orthorhombic CrSbSe3 (Pnma, No. 62)
functional: r2SCAN+rVV10
total magnetic moment per atom: 0.60 μ_B/atom
experimental value: net moment 0.6 μB/atom (at 1.8 K, by magnetometry, on a polycrystal)

CaAg2InCl8 (P2/m)
functional: r2SCAN+rVV10
total magnetic moment per atom: 0.00 μ_B/atom

hexagonal B4CrTa (P6/mmm, No. 191)
functional: r²SCAN
total magnetic moment per atom: 0.00 μ_B/atom

monoclinic Cu3F8 (P21/c, No. 14)
functional: r²SCAN
total magnetic moment per atom: 0.27 μ_B/atom

TaFe2Pt9 (P4/mmm)
functional: r²SCAN
total magnetic moment per atom: 0.00 μ_B/atom

tetragonal C2CaCoMn (I-4m2, No. 119)
functional: r²SCAN
total magnetic moment per atom: 0.00 μ_B/atom

cubic MgPuRhRu (F-43m, No. 216)
functional: r²SCAN
total magnetic moment per atom: 1.05 μ_B/atom

Ti2TaRh3 (P2/m)
functional: r²SCAN
total magnetic moment per atom: 0.00 μ_B/atom